Compound; Space group; System; observed; Method; Remark; Result
trigonal Te; #152; -; volume = 33.99 Å³/atom (diffraction); PBE; -; mean atomic volume 35.0 A^3/atom
AuCuSn8; C222; (010) surface, 17.7 Å film; -; RPBE; -; work function φ 3.73 eV
hexagonal intermetallic Mg3La3Tl2Ga; #174; -; -; PBEsol; -; density of states within about 0.4 eV of the Fermi energy 0.455 states/eV per atom
monoclinic SbVSe4; #10; 2D sheet, 2 layers; -; PBE+D3(BJ); -; magnetic moment 0.06 Bohr magnetons per atom
cubic BaSrNiWO6; #216; -; -; PBEsol0; -; calculated VBM–CBM gap 4.67 eV
monoclinic PtNiGeSi; #11; (010) slab, 7.1 Å film; -; r2SCAN; -; work function φ 4.81 eV
tetragonal yttrium tantalum oxide (YTaO4); #119; (100) slab, 4.0 Å film; YTaO4 (phase not stated): optical gap = 5.1 eV (undoped, absorption and luminescence spectra); HSE06@PBE; -; calculated VBM–CBM gap 6.02 eV
tetragonal intermetallic La2Ni2In; #127; (100) slab, 11.3 Å film; -; PBEsol; -; work function φ 2.73 eV
trigonal manganese zinc selenide (MnZnSe2); #156; -; -; LDA; -; magnetic moment 1.25 Bohr magnetons per atom
cubic VFeSb; -; neutral vacant antimony site, 24-atom cell; -; PBEsol; -; "mean outward relaxation of the nearest neighbours around the defect -0.122 Å; greatest distance moved by any host atom 0.122 Å"
cubic manganese germanide (Mn3Ge); #221; (111) slab, 6.2 Å film; -; PBE; doubtful: it includes the strain energy of another functional's geometry; E_surf 1.76 J/m^2
tetragonal ordered GaP0.6As0.4; #119; -; -; PBE; -; mean atomic volume 21.9 A^3/atom
orthorhombic strontium copper oxide (Sr2CuO3); #71; (001) slab, 6.3 Å film; -; SevenNet-l3i5 (machine-learned potential); -; E_surf 0.60 J/m^2
tetragonal hafnium zirconium titanium nitride (Hf2ZrTi2N5); #139; (110) slab, 6.6 Å film; -; PBEsol; -; density of states within about 0.2 eV of the Fermi energy 0.388 states/eV per atom
monoclinic silver copper tin selenide (AgCuSnSe3); #8; -; -; PBEsol; -; "cell length a 13.60 Å; lattice parameter b 4.145 Å; unit-cell parameter c 5.825 Å; density ρ 5.883 g/cm3; average nearest-neighbor distance ⟨dNN⟩ 2.448 Å; β (conventional cell) 115.1 deg"
TiNbSi4; F222; -; -; PET-OMAD-S (machine-learned potential); -; lowest zone-center optical phonon frequency (negative if imaginary) 177.8 cm-1
hexagonal strontium copper antimonide (SrCuSb); #194; selenium replacing antimony, 1 in 8; -; r2SCAN; doubtful; density of states within about 0.4 eV of the Fermi energy 0.230 states/eV per atom
trigonal ordered Zr0.75Ti0.25Re2; #156; -; -; AM05; -; density of states within about 0.4 eV of the Fermi energy 0.997 states/eV per atom
rhombohedral HgZnSeTe; #160; indium replacing mercury, 1 in 7; -; PW91; doubtful: it includes the strain energy of another functional's geometry; substitution energy E_sub -0.23 eV
tetragonal intermetallic Mn2CoAu; #123; (110) slab, 8.4 Å film; -; PBEsol; "not the ground state; doubtful: differences from other cells or methods may come from unequal k-meshes, smearings or other settings"; largest single-site spin moment (m_max) 3.533 μ_B
Si3C; P-4m2; neutral O interstitial, 32-atom cell; -; GFN1-xTB (tight binding); -; density of states within about 0.4 eV of the Fermi energy 0.122 states/eV per atom
trigonal cesium rubidium chloride (Cs5RbCl6); #164; oxygen replacing chlorine (site 3 of 3), 1 in 18; -; MACE-MPA-0 (machine-learned potential); -; substitution energy E_sub 2.34 eV
Zn2PBr; R3m; sheet, 1 layer; -; PET-OMAD-S+D3(BJ) (machine-learned potential); -; cleaving energy 0.44 J/m^2
orthorhombic ordered W0.75Mo0.25S2; #25; neutral vacant sulfur site (site 4 of 4), 24-atom cell; -; PBE+D3(BJ); -; "mean outward relaxation of the nearest neighbours around the defect -0.042 Å; greatest distance moved by any host atom 0.051 Å"
rock salt HfC; -; (001) slab, 11.6 Å film; HfC (phase not stated): mean surface energy = 1.825 J/m² (1773 K, multiphase equilibrium); LDA; doubtful: it includes the strain energy of another functional's geometry; E_surf 2.13 J/m^2
monoclinic calcium antimonide (CaSb2); #11; -; -; PBEsol; -; density of states within about 0.2 eV of the Fermi energy 0.339 states/eV per atom
monoclinic ordered Sn0.375Si0.25Ge0.375; #8; -; -; PBE; -; "density of states within about 0.4 eV of the Fermi energy 0.180 states/eV per atom; Sn3Ge5–Sn3Si5 mixing energy (Cm endmembers as reference) -1.673 meV per atom"
Cr3TaCN3; P3m1; -; -; r2SCAN; -; density of states within about 0.4 eV of the Fermi energy 0.475 states/eV per atom
monoclinic ordered Sc0.875Al0.125N; #12; -; -; PBEsol; -; "cell length a 13.66 Å; lattice parameter b 3.127 Å; unit-cell parameter c 10.36 Å"
monoclinic intermetallic V2W3; #12; (110) slab, 12.3 Å film; -; optB88-vdW; -; calculated VBM–CBM gap 0.00 eV
trigonal CdHgSTe; #156; (11-20) slab, 8.9 Å film; -; HSE06; -; calculated VBM–CBM gap 1.79 eV
cubic intermetallic Pd12In3Pb; #229; -; -; MACE-MPA-0 (machine-learned potential); -; "G_VRH 43.77 GPa; isotropic Young's modulus in the Voigt–Reuss–Hill (VRH) scheme 117.4 GPa; frequency of the highest optical mode at Γ in the computed cell 169.4 cm-1; Pd3In–Pd3Pb mixing energy (Pm-3m endmembers as reference) -3.029 meV per atom; Poisson's ratio νH in the Hill approximation 0.341; longitudinal wave speed cL in a polycrystal 4.036 km/s"